Calculated properties

Crystal; Symmetry; Case; Functional; Remark; Result; lab value
Ga2S3 (gallium sesquisulfide); No. 164; -; r2SCAN; -; calculated direct gap E_g,dir 0.975 eV; Ga2S3 (Cc): band gap = 3.4 eV
MoSeS; -; sheet; HSE06; -; calculated direct gap E_g,dir 2.002 eV; -
Nb7Co6; R-3m; +4.5% biaxial strain in the (0001) plane; LDA; -; D(E) averaged from about 0.4 eV below to about 0.4 eV above E_F 1.157 states/eV per atom; -
LaTaN2O; No. 69; -1% uniaxial strain along [010]; PBEsol; doubtful; hole effective mass (harmonic mean over directions) 0.296 m0; -
1T-tin(IV) sulfide; -; -; LDA; doubtful: it includes the strain energy of another functional's geometry; total-energy difference E − E_P63mc -0.92 meV atom⁻¹; -
HfZr2TiN4; No. 65; -; PBE; -; D(E) averaged from about 0.4 eV below to about 0.4 eV above E_F 0.376 states/eV per atom; -
SnSiO4; No. 14; -; TPSS; -; volume per atom 9.9 Å³/atom; -
C15 Laves phase BaPd2; Fd-3m; +0.8% biaxial strain in the (001) plane; LDA; doubtful; D(E) averaged from about 0.2 eV below to about 0.2 eV above E_F 0.234 states/eV per atom; -
α-Si3N4; P31c; -; HSE06; -; calculated direct gap E_g,dir 6.170 eV; optical gap = 5.6 eV (powder, diffuse reflectance edge)
Al4PAs3; No. 38; -; PBEsol; -; lowest optical phonon frequency at Γ (imaginary shown as negative) 70.84 cm⁻¹; -
MnAs2O6; No. 162; -; PET-OMat-S (machine-learned potential); -; volume per atom 11.0 Å³/atom; -
cubic boron arsenide; No. 216; -; r2SCAN; -; calculated energy band gap 1.37 eV; band gap = 1.82 eV (cubic (zinc blende), single crystal, 300 K, UV-visible absorption)
Cu5FBr4; I4/mmm; at 3 GPa; WC; -; volume per atom 17.5 Å³/atom; -
NbVO5; Cm; +2.25% shear strain between [010] and [100]; PBE+U; -; CBM effective mass 1.46 m0; -
Sr2ZrSnO6; No. 87; on the lattice of Ba2ZrSnO6; r2SCAN; -; CBM effective mass 0.49 m0; -
TaN (tantalum mononitride); No. 194; on the lattice of MoN; PBE; -; "D(E) averaged from about 0.2 eV below to about 0.2 eV above E_F 0.274 states/eV per atom; average Fermi velocity 4.841 10⁵ m/s"; -
Tl2InI3; No. 65; at 4.5 GPa; PBEsol; -; volume per atom 30.6 Å³/atom; -
LiZnP (lithium zinc phosphide); No. 216; +0.5% uniaxial strain along [001]; PBEsol; doubtful; average Poisson strain -0.114 %; -
Ga5ScN6; R3; -; GFN1-xTB (tight binding); -; volume per atom 12.3 Å³/atom; -
Nb2Ru4CuAl3; No. 38; -1.6% biaxial strain in the (010) plane; r2SCAN; -; "unit cell dimension a 3.039 Å; lattice parameter b 4.334 Å; c lattice constant 21.34 Å; volumetric mass density 8.679 g/cm³; average distance from each atom to its closest neighbor 2.566 Å; shortest Ru–X distance (X in the first shell) 2.534 Å"; -
Cr4GaAlC2; No. 187; +1% biaxial strain in the (0001) plane; rSCAN; -; D(E) averaged from about 0.2 eV below to about 0.2 eV above E_F 0.778 states/eV per atom; -
NbW3Se8; No. 25; +2.4% uniaxial strain along [100]; PBE+D3(BJ); -; "unit cell dimension a 3.396 Å; lattice parameter b 12.62 Å; c lattice constant 5.716 Å; volumetric mass density 8.652 g/cm³; average distance from each atom to its closest neighbor 2.540 Å; shortest Nb–X distance (X in the first shell) 2.577 Å"; -
Sb2STe2; No. 160; -; PET-OMat-S+D3(BJ) (machine-learned potential); -; B_0 17 GPa; -
chalcopyrite magnesium silicon phosphide; -; -; SevenNet-0 (machine-learned potential); -; volume per atom 21.2 Å³/atom; volume = 20.65 Å³/atom (diffraction)
CuBSe2; No. 156; -; LDA; -; "volumetric mass density 5.792 g/cm³; average distance from each atom to its closest neighbor 2.097 Å; unit cell dimension a 3.552 Å; c lattice constant 6.094 Å; average Cu-site bond length (4 nearest neighbors) 2.291 Å"; -
ZrTiO4; P-4m2; at 3 GPa; GW (G₀W₀@PBE); -; calculated energy band gap 3.86 eV; ZrTiO4 (alloy, Pbcn) at ambient pressure: band gap = 3.65 eV (diffuse reflectance at room temperature)
Y6Mn14Fe9; No. 225; -; PBE; -; total magnetic moment per atom 0.07 μ_B/atom; -
SbB5N6; Amm2; on the lattice of AlB5N6; GFN1-xTB (tight binding); doubtful: it relaxed to a cell whose proportions differ from the given one's by over 8%; D(E) averaged from about 0.4 eV below to about 0.4 eV above E_F 0.335 states/eV per atom; -
RuFe2Ni; No. 123; at 15 GPa; PBE; -; "unit cell dimension a 2.962 Å; c lattice constant 5.174 Å; volumetric mass density 9.930 g/cm³; average distance from each atom to its closest neighbor 2.429 Å; shortest Ni–X distance (X in the first shell) 2.412 Å; first-shell Ni bond distance (max.) 2.962 Å"; -
Pb2HfTiO6; No. 87; -1.5% biaxial strain in the (001) plane; PBE; -; volume per atom 13.1 Å³/atom; -
Pb2Sn2TeSSe2; P4/mmm; +1.5% biaxial strain in the (100) plane; PBEsol; -; "E(ε) − E(0) 3.651 meV atom⁻¹; average in-plane normal stress (+ tensile, − compressive) 1.340 GPa"; -
HfO2 (hafnium dioxide); No. 62; on the lattice of TiO2; GLLB-SC; -; CBM effective mass 0.58 m0; -